DFT results

At the HSE06 level, LaIn3(BO3)4 (space group R-3) shows a ΔHf of -2.4 eV atom⁻¹.
According to r2SCAN, BeSc2GeS6 (space group P21/c) has a ΔHf of -1.4 eV atom⁻¹.
According to r2SCAN, Ba4La3Ge13 (space group Cmcm) has a ΔHf of -0.7 eV atom⁻¹.
At the r2SCANh level, Mg11RuW12O48 (space group P2) (no spin) shows a ΔHf of -2.6 eV atom⁻¹.
At the r2SCAN+rVV10 level, KBiWMoO8 (space group I-4) shows a ΔHf of -2.1 eV atom⁻¹.
According to r2SCAN, the lithium mercury tin phosphide LiHgSn2P2 (space group P-3m1) has a ΔHf of -0.2 eV atom⁻¹.
At the r2SCAN level, ordered K0.75Li0.25Si (space group Pnma) shows a ΔHf of -0.2 eV atom⁻¹.
At the HSE06 level, the gallium aluminum rhodium oxide Ga2AlRhO6 (space group P21/m) shows a ΔHf of -2.0 eV atom⁻¹.
According to r2SCAN, Mg5Zn4O9 (space group Cmc21) has a ΔHf of -2.3 eV atom⁻¹.
At the r2SCAN level, LiCuCdGeS4 (space group I-4) shows a ΔHf of -0.8 eV atom⁻¹.
According to r2SCAN+rVV10, Cs20Li2Ag8BiTa9Te40 (space group F222) has a ΔHf of -0.8 eV atom⁻¹.
At the HSE06 level, Ba3TeO6 (space group P-1) shows a ΔHf of -2.3 eV atom⁻¹.
According to r2SCAN, Rh4InSn3 intermetallic (space group R3) has a ΔHf of -0.5 eV atom⁻¹.
As measured, CoPt (P4/mmm) has a formation enthalpy of -25 kJ/mol (thermochemical compilation). According to r2SCAN, Bh CoPt has a ΔHf of 0.0 eV atom⁻¹.
At the r2SCAN+rVV10 level, Na18Ca2Mg20RhBi19 (space group P4) shows a ΔHf of -0.5 eV atom⁻¹.
According to r2SCANh, Lu14YAgBi16O48 (space group P1) has a ΔHf of -2.4 eV atom⁻¹.
According to r2SCAN+rVV10, (S12)(CO2) (space group R-3m) has a ΔHf of -0.3 eV atom⁻¹.
According to r2SCAN, In14Ge6TeS28 (space group P-1) has a ΔHf of -0.5 eV atom⁻¹.
According to r2SCAN, the lithium tantalum oxide LiTa7O12 (space group P-31m) has a ΔHf of -2.6 eV atom⁻¹.
At the r2SCAN+U+rVV10 level, Co2TcO4(OH)3 (space group P21/m) shows a ΔHf of -1.3 eV atom⁻¹.
According to r2SCAN, the tantalum tungsten gallium boride TaW2Ga2B4 (space group Immm) has a ΔHf of -0.3 eV atom⁻¹.
At the r2SCAN level, BeSiP2 (space group Pna21) shows a ΔHf of -0.4 eV atom⁻¹.
At the r2SCAN+rVV10 level, the calcium platinum arsenide CaPt2As (space group Pnma) shows a ΔHf of -0.8 eV atom⁻¹.
At the r2SCAN level, the terbium chromium silicide TbCrSi (space group P-62m) shows a ΔHf of -0.6 eV atom⁻¹.
At the HSE06 level, Ca5Si2O8(O2) (space group P21/c) shows a ΔHf of -2.9 eV atom⁻¹.
At the r2SCAN level, the rhodium tantalum oxide RhTaO4 (space group I41md) shows a ΔHf of -2.2 eV atom⁻¹.
At the HSE06+D3 level, NaMoSe2 (space group P-1) shows a ΔHf of -0.9 eV atom⁻¹.
According to r2SCAN, the titanium ruthenium aluminum germanide Ti3Ru6AlGe2 (space group Immm) has a ΔHf of -0.8 eV atom⁻¹.
According to r2SCAN, V14Si5O24 (space group P-3m1) has a ΔHf of -2.5 eV atom⁻¹.
According to rev-vdW-DF2, GaSbS3 (space group Cmc21) has a ΔHf of -0.5 eV atom⁻¹.
At the r2SCAN+rVV10 level, Ti2Co2Sb2H (space group P-42m) (no spin) shows a ΔHf of -0.4 eV atom⁻¹.
According to r2SCAN, the nickel chromium oxide Ni2Cr3O12 (space group P21/c) has a ΔHf of -1.5 eV atom⁻¹.